In₄Au [Ccce, no. 68] by WC -> density of states within about 0.2 eV of the Fermi level 0.395 states/eV per atom
Bi₂MnP₂I₂ [R-3m, no. 166] by LDA (remark: doubtful) -> density of states within about 0.2 eV of the Fermi level 0.350 states/eV per atom, spin polarisation near the Fermi level -15.03 %
MoReO₆ [P4/mmm, no. 123], +2% biaxial strain in the (001) plane, other dimensions held by PBE -> density of states within about 0.2 eV of the Fermi level 0.167 states/eV per atom, energy relative to the unstrained cell 20.27 meV/atom, mean in-plane stress, positive in tension 11.12 GPa
ordered NiGe₀.₅Si₀.₅ [P2₁/m, no. 11] by LDA (VWN) -> density of states within about 0.2 eV of the Fermi level 0.288 states/eV per atom
AlHf [P-6m2, no. 187] by r²SCAN -> density of states within about 0.2 eV of the Fermi level 0.999 states/eV per atom, mean Fermi velocity 4.097 10⁵ m/s
MoZrS₄ [P-6m2, no. 187], -0.8% biaxial strain in the (0001) plane by PBE+D3(BJ) (remark: doubtful) -> density of states within about 0.2 eV of the Fermi level 0.162 states/eV per atom
W3Mo2 [Fmmm], +2% biaxial strain in the (001) plane, other dimensions held by PBE -> density of states within about 0.2 eV of the Fermi level 0.523 states/eV per atom, energy relative to the unstrained cell 25.19 meV/atom, mean in-plane stress, positive in tension 11.98 GPa
Co₃Mn [R-3m, no. 166] by revPBE -> density of states within about 0.2 eV of the Fermi level 1.093 states/eV per atom, mean Fermi velocity 2.953 10⁵ m/s, spin polarisation near the Fermi level -42.54 %, largest spin moment on one atom 2.841 μB; vs experimental value: Co0.75Mn0.25 (alloy, Fm-3m): ordered moment 0.6 μB (for Co, average moment)